Relaxed structures from a DFT study of K on Ga's site in ZnInGaO4 (R3m)

They can include metastable forms and reference structures, such as a clean host or a free molecule. Learned potentials proposed many of the starting structures, and made any amorphous part.

A periodic cell (Ga8In9KO36Zn9, charge -2), relaxed in r2SCAN with forces of up to 0.11 eV/Å left:
63
Lattice="-4.966 -8.6013 0 4.966 -8.6013 0 -1.6553 -4.7785 8.5883" pbc="T T T"
Zn -1.673 -8.569 0.027
Zn -0.013 -5.729 0.037
Zn 1.619 -2.87 0.023
Zn -0.087 -11.421 0.07
O -1.751 -12.497 0.536
O 0.014 -9.444 0.532
O 0.008 -15.253 0.597
O 3.28 -9.579 0.589
O -3.326 -9.55 0.551
O 1.669 -6.702 0.558
O -1.728 -6.635 0.58
O -0.079 -3.79 0.572
K 1.825 -12.552 2.155
O -0.2 -11.356 2.285
O -0.001 -17.21 2.438
O 0.006 -5.737 2.392
O -1.659 -14.347 2.543
Ga -1.661 -12.426 2.52
O -3.285 -11.452 2.509
Ga -0.001 -9.557 2.519
O -1.653 -8.636 2.502
O 1.66 -8.596 2.548
Ga -0.04 -15.356 2.615
Ga -3.329 -9.546 2.559
Ga 3.34 -9.503 2.608
Ga -1.625 -6.754 2.562
Ga 1.651 -6.689 2.555
Ga 0.063 -3.815 2.555
O 1.648 -14.772 2.888
O 3.653 -11.265 2.853
O -3.352 -15.27 4.488
O -4.839 -12.579 4.487
O -1.626 -12.421 4.477
O 0.008 -9.594 4.478
O -3.342 -9.538 4.499
O -1.445 -6.732 4.49
O -1.644 -17.991 4.579
O -0.157 -15.397 4.584
O 1.612 -12.406 4.578
In 1.665 -14.358 5.309
In 3.326 -11.475 5.316
In -3.284 -11.469 5.497
In -1.641 -8.628 5.506
In -1.691 -14.318 5.585
In 0.029 -11.491 5.617
In 1.621 -8.588 5.577
In 0.015 -5.744 5.694
In -0.067 -17.168 5.906
O -4.995 -10.659 6.492
O -3.201 -7.549 6.491
O -0.001 -13.421 6.603
O -1.66 -10.515 6.642
O 1.685 -10.499 6.606
O -1.667 -4.773 6.602
O -1.861 -16.136 6.692
O -3.297 -13.33 6.663
O -0.032 -7.687 6.662
O -0.005 -17.199 8.311
Zn -5.018 -10.584 8.424
Zn -3.277 -7.566 8.428
Zn 0.022 -13.376 8.539
Zn 1.662 -10.539 8.543
Zn 3.274 -13.359 8.567

A periodic cell (Ga8In9KO36Zn9, net moment 2 μB), relaxed in HSE06:
63
Lattice="-4.966 -8.6013 0 4.966 -8.6013 0 -1.6553 -4.7785 8.5883" pbc="T T T"
Zn -0.166 -11.378 0.025
Zn -4.962 -8.608 0.009
O 1.649 -12.425 0.123
Zn -3.301 -5.918 0.075
Zn -1.494 -2.789 0.074
O -0.08 -15.314 0.499
O -1.724 -12.483 0.497
O 0.01 -9.478 0.499
O 3.286 -9.483 0.5
O -1.569 -6.729 0.52
O 0.073 -3.887 0.518
O -3.304 -9.567 0.566
O 1.644 -6.69 0.575
O 1.653 -14.713 2.34
O -0.313 -11.293 2.341
O 3.636 -11.282 2.337
O -0.002 -17.205 2.515
Ga -0.023 -15.342 2.541
O -1.649 -14.342 2.531
Ga -1.707 -12.426 2.513
K 1.662 -12.43 2.499
O -3.307 -11.468 2.548
Ga -3.313 -9.56 2.536
Ga -0.029 -9.519 2.514
Ga 3.339 -9.517 2.541
O -1.658 -8.611 2.549
O 1.66 -8.611 2.534
Ga -1.633 -6.744 2.531
Ga 1.655 -6.695 2.527
Ga 0.055 -3.821 2.529
O -0.002 -5.737 2.557
O -1.651 -18.174 4.529
O -3.302 -15.301 4.476
O 0.011 -15.291 4.528
O -4.994 -12.42 4.51
O -1.646 -12.441 4.494
O 0.013 -9.566 4.495
O -3.332 -9.549 4.494
O -1.678 -6.673 4.51
O 1.664 -12.427 4.763
In -1.659 -14.339 5.538
In -3.316 -11.474 5.52
In -1.657 -8.598 5.521
In 1.652 -8.604 5.536
In -0.001 -5.739 5.515
In -0.004 -17.201 5.586
In -0.085 -11.427 5.593
In 1.657 -14.419 5.674
In 3.386 -11.433 5.674
O -1.682 -16.238 6.618
O -3.324 -13.384 6.574
O 0 -13.356 6.592
O -1.692 -10.495 6.585
O 1.633 -10.538 6.59
O -0.005 -7.639 6.574
O -1.642 -4.789 6.621
O -4.924 -10.508 6.66
O -3.295 -7.686 6.659
Zn -3.32 -13.384 8.541
Zn -0.005 -7.644 8.541
Zn -0.005 -13.348 8.563
Zn -1.641 -10.527 8.551
Zn 1.621 -10.535 8.564

A periodic cell (Ga8In9KO36Zn9, net moment 2 μB), relaxed in DD-RSH-CAM:
63
Lattice="-4.966 -8.6013 0 4.966 -8.6013 0 -1.6553 -4.7785 8.5883" pbc="T T T"
Zn -0.177 -11.371 0.021
Zn 0.001 -0.005 0.006
O 1.647 -12.424 0.131
Zn -3.3 -5.928 0.078
Zn -1.486 -2.786 0.077
O -0.079 -15.315 0.506
O -1.724 -12.479 0.51
O 0.008 -9.478 0.51
O 3.288 -9.483 0.506
O -1.571 -6.732 0.528
O 0.075 -3.883 0.527
O -3.306 -9.565 0.574
O 1.646 -6.69 0.584
O 1.652 -14.718 2.338
O -0.314 -11.292 2.345
O 3.637 -11.281 2.337
O -0.003 -17.205 2.512
Ga -0.022 -15.345 2.538
O -1.648 -14.341 2.531
Ga -1.707 -12.42 2.516
K 1.661 -12.431 2.507
O -3.308 -11.468 2.547
Ga -3.313 -9.56 2.537
Ga -0.033 -9.521 2.516
Ga 3.342 -9.518 2.539
O -1.658 -8.611 2.547
O 1.66 -8.612 2.531
Ga -1.636 -6.748 2.533
Ga 1.655 -6.694 2.529
Ga 0.056 -3.817 2.533
O -0.004 -5.736 2.552
O -1.653 -18.174 4.525
O -3.304 -15.299 4.471
O 0.011 -15.293 4.525
O -4.994 -12.42 4.509
O -1.644 -12.437 4.496
O -3.329 -9.551 4.493
O 0.012 -9.568 4.497
O -1.677 -6.675 4.509
O 1.668 -12.435 4.77
In -1.66 -14.339 5.531
In -3.315 -11.476 5.513
In -1.655 -8.599 5.514
In 1.652 -8.602 5.53
In -0.001 -5.738 5.51
In -0.006 -17.203 5.57
In -0.092 -11.42 5.607
In 1.655 -14.438 5.677
In 3.396 -11.423 5.677
O -1.679 -16.238 6.605
O -3.325 -13.384 6.564
O 0.006 -13.358 6.579
O -1.698 -10.492 6.585
O 1.636 -10.535 6.579
O -0.006 -7.637 6.564
O -1.651 -4.784 6.606
O -4.919 -10.507 6.652
O -3.295 -7.695 6.652
Zn -3.316 -13.385 8.543
Zn -0.003 -7.646 8.543
Zn -0.006 -13.349 8.565
Zn -1.642 -10.526 8.565
Zn 1.621 -10.531 8.565
